DFT results

Cu2Ge3O8 (C2/m); PET-OMat-S (machine-learned potential) (remark: not the ground state); elastic Debye temperature 506.2 K
TaPd (P4/nmm), +1.5% biaxial strain in the (001) plane; DFT-HSE06 (remark: without LO-TO splitting); highest zone-center phonon 197 cm⁻¹
Ga2AlP2As (I-4m2); LDA (VWN); electron effective mass 0.12 electron masses
Ca2Pd3Au (R-3m); r2SCAN+SOC; volume 19.3 Å³ per atom
RbScGeBr5Cl (P1); PET-OMat-S (machine-learned potential); shear modulus (Hill average) 4.89 GPa; Young's modulus (Hill average) 12.91 GPa; highest zone-centre vibration of the computed cell 272.2 cm⁻¹; energy of mixing from RbScGeCl6 and RbScGeBr6 in the P312 structure -0.534 meV/atom; Poisson's ratio (Hill average) 0.319; longitudinal speed of sound in a polycrystal 2.408 km/s
Al2S2Se (Imm2); DFT (LDA); hole mass (harmonic mean over directions) 0.743 m_e
Ag2CuSbSe4 (I-42m), on the lattice of Ag2CuSbS4; DFT-PBEsol; density of states within about 0.2 eV of the Fermi level 0.224 states/eV per atom
Ga5AlN4As2 (P3m1); DFT-r2SCAN; lattice constant a 3.417 Å; lattice constant c 17.24 Å; density 5.540 g/cm³; mean distance to the nearest neighbour 2.030 Å
CsCl-type PdIn, -2% biaxial strain in the (111) plane; DFT-HSE06; density of states within about 0.2 eV of the Fermi level 0.259 states/eV per atom; mean Fermi velocity 13.21 10⁵ m/s; energy relative to the unstrained cell 10.30 meV/atom; mean in-plane stress, positive in tension -3.835 GPa
ZrSn2 (Cmcm); DFT-HSE06; density of states within about 0.2 eV of the Fermi level 0.280 states/eV per atom; shear modulus (Hill average) 56.48 GPa; Young's modulus (Hill average) 140.7 GPa; Poisson's ratio (Hill average) 0.246; longitudinal speed of sound in a polycrystal 4.587 km/s; transverse speed of sound in a polycrystal 2.663 km/s
YHfGa6 (P4/mmm); DFT-PBEsol; formation energy -0.50 eV per atom
CaLaCu (Cmcm); BEEF-vdW; density of states within about 0.2 eV of the Fermi level 1.201 states/eV per atom
CoNi3 (C2/m); HSE03 (remark: doubtful: the cell isn't fully relaxed); magnetic moment 1.15 μB per atom; vs measured: Co0.25Ni0.75 (alloy, fcc, Fm-3m): saturation moment per atom 0.876 μB (298 K)
B7NAs6 (R3); DFT-r2SCAN; formation energy -0.07 eV per atom
GeSiC2 (P-4m2), at 8 GPa; DFT-HSE06; calculated smallest direct gap 2.674 eV
RuRh2Pt (I-4m2); DFT-PBEsol; elastic Debye temperature 475.1 K
NbO (Pm-3m), +1% biaxial strain in the (110) plane; r2SCAN+D3(BJ); volume 12.6 Å³ per atom; vs measured: unstrained NbO (Pm-3m): volume 12.44 Å³/atom (diffraction)
BN (Fmm2), at 1 GPa; GLLB-SC; calculated band gap 5.82 eV; vs measured: BN (hexagonal, P63/mmc) at ambient pressure: band gap 5.97 eV (bulk)
wurtzite MnTe (P6_3mc); r2SCAN+rVV10 (remark: not the ground state); calculated band gap 0.72 eV; vs measured: MnTe (P63mc): band gap 2.5 eV (film, 100 nm, Tauc plot from transmittance and reflectance)
FePt5 (Cmmm); DFT-HSE06; calculated band gap 0.00 eV
B4N2PAs (Pmm2); DFT-HSE06; electron effective mass 0.30 electron masses
LuCuO2 (P6_3/mmc); DFT-HSE06; volume 14.7 Å³ per atom
Hg3ZnSTe3 (R3m); DFT (LDA) (remark: doubtful: the gap is so narrow that the bands may be crossed or inverted); calculated smallest direct gap 0.045 eV
Ca2Sc2O5 (C2/m); DFT-PBEsol; electron effective mass 0.85 electron masses
AlB3N4 (P-43m), -1.5% uniaxial strain along [110]; DFT-r2SCAN; energy relative to the unstrained cell 3.329 meV/atom; uniaxial stress, positive in tension -9.835 GPa
HgPdAu6 (I4/mmm); PET-MAD-S 1.6 (machine-learned potential); bulk modulus 117 GPa
Be2CuGaSe4 (I-42m); M06-2X; calculated smallest direct gap 5.525 eV
tetragonal BaO2, -0.75% uniaxial strain along [001]; r2SCAN+D3(BJ)-ATM; volume 16.4 Å³ per atom; vs measured: unstrained BaO2 (I4/mmm): volume 16.33 Å³/atom (diffraction)
InHF2 (C2/m); DFT (LDA); volume 17.5 Å³ per atom
K2PtSeS (C2/c); r2SCAN+SOC (remark: doubtful); hole mass (harmonic mean over directions) 1.611 m_e
SrCuTeF (P4/nmm), +2.4% uniaxial strain along [100]; rev-vdW-DF2; energy relative to the unstrained cell 2.513 meV/atom; uniaxial stress, positive in tension 1.692 GPa
LaInGa (P3m1); PET-MAD-S 1.6 (machine-learned potential); bulk modulus 66 GPa